With vdW-DF-cx, we obtain for CsErZnTe3 (Cmcm, #63) a lattice constant a of 4.337 Å, a lattice constant b of 16.647 Å and a lattice constant c of 11.461 Å. Experimentally, it has a = 4.36, b = 16.706, c = 11.534 Å (153 K, diffraction, on the paper's own axes). With vdW-DF-cx, we obtain for alpha-BeCl2 a lattice constant a of 5.297 Å, a lattice constant b of 10.008 Å and a lattice constant c of 5.230 Å. Experiment gives it a = 5.285, b = 9.807, c = 5.227 Å (diffraction, on the paper's own axes). Calculations on Rh2O3 (R-3c, #167) with r2SCAN0 yield a lattice constant a of 5.090 Å and a lattice constant c of 13.795 Å. When it is measured, a = 5.108, c = 13.81 Å (powder). Calculations on vacancy-ordered double perovskite Cs2TeBr6 with LAK yield a lattice constant a of 11.022 Å. In experiments on Cs2TeBr6 (Fm-3m), a = 10.916 Å (single crystal, 293 K, single-crystal X-ray diffraction). With LDA, we obtain for zinc blende BeSe a lattice constant a of 5.082 Å. In the lab, BeSe (F-43m) shows a = 5.11 Å (zincblende). With PBEsol, we obtain for hcp Re a lattice constant a of 2.750 Å and a lattice constant c of 4.443 Å. In the lab, Re (P63/mmc) shows a = 2.761, c = 4.458 Å (hcp, X-ray diffraction). Calculations on full-Heusler Pd2MnSn with r2SCAN+D4 yield a lattice constant a of 6.370 Å. Experiment gives it a = 6.38 Å (L21, 298 K). Calculations on tetragonal SrC2 with SCAN yield a lattice constant a of 4.069 Å and a lattice constant c of 6.784 Å. When it is measured, a = 4.11 Å.